First-principles data

With SCAN+rVV10, we obtain for Ti₂MoNi [P4/mmm] a volume of 14.4 Å³ per atom.
With HSE06, we obtain for TiTaAl [P6₃/mmc] a volume of 16.5 Å³ per atom.
Calculations on KGeO₆I [P312] with OFR2 yield a volume of 14.6 Å³ per atom.
With HSE06, we obtain for Ru₅Rh₃ [Amm2] a volume of 13.3 Å³ per atom.
With GFN1-xTB (tight binding), we obtain for InGaAl₂P₄ [P4̄m2] a volume of 22.7 Å³ per atom.
Calculations on SrCaSb [I4/mmm] with PBEsol yield a volume of 33.4 Å³ per atom.
Calculations on Sc₂PSe [P4/mmm] with r²SCAN yield a volume of 19.5 Å³ per atom.
Calculations on Zr₄LiCu [Cmmm] with r²SCAN yield a volume of 19.8 Å³ per atom.
With PET-OMat-S (machine-learned potential), we obtain for Sr₂Ag [Pnnm] (at 4 GPa) a volume of 36.9 Å³ per atom.
Calculations on SnTa2S4Se2 [C2/m] with rVV10 yield a volume of 22.6 Å³ per atom.
Calculations on CdCo₃O₄ [P4̄m2] with r²SCAN (remark: not the ground state) yield a volume of 12.7 Å³ per atom.
Calculations on Sr₂CuO₂Br [R3̄m] with r²SCAN yield a volume of 22.3 Å³ per atom. In the lab, Sr2CuO2Br (R-3m) shows a volume of 22.21 Å³/atom (diffraction).